Crystal & Symmetry & System & measured & Theory & Remark & Result \\
\hline
hexagonal bismuth monotelluride & P6$_{3}$/mmc & B4-type starting model & BiTe (P-3m1): formation enthalpy = -34 kJ/mol (298 K, EMF of concentration cells) & PET-OMat-S (machine-learned potential) & doubtful: it includes the strain energy of another functional's geometry & formation energy per atom 0.09 eV/atom \\
MgSnTa2O8 & Amm2 & - & - & DFT-PBE & - & electron effective mass 1.02 m_0 \\